Calculated properties

We ran MEAM (force field) on Fe1 Mn1 Ni10 (space group C2/m) and found that its incompressibility is 182 GPa.
Measurements on N1 Ta1 (P-62m) at ambient pressure find a volume of 11.34 Å³/atom (diffraction). When N1 Ta1 (space group P-62m) (pressurized to 6 GPa) is calculated with r2SCAN, the atomic volume is 11.2 Å³ per atom.